First-principles data

Compound, Symmetry, Theory, Result, experiment
ScCrO3, C2, r²SCAN, largest atomic moment 2.40 μB; magnetisation 0.00 T; lead of parallel spins over the best other order -21.1 meV per magnetic atom, "ScCrO3 (Pnma): ordered moment = 2.7 μB (for Cr, at 1.5 K, by neutron diffraction, on a powder)"
BeIF, "C222₁, No. 20", HSE06+D3, net moment 0.00 μB per atom, -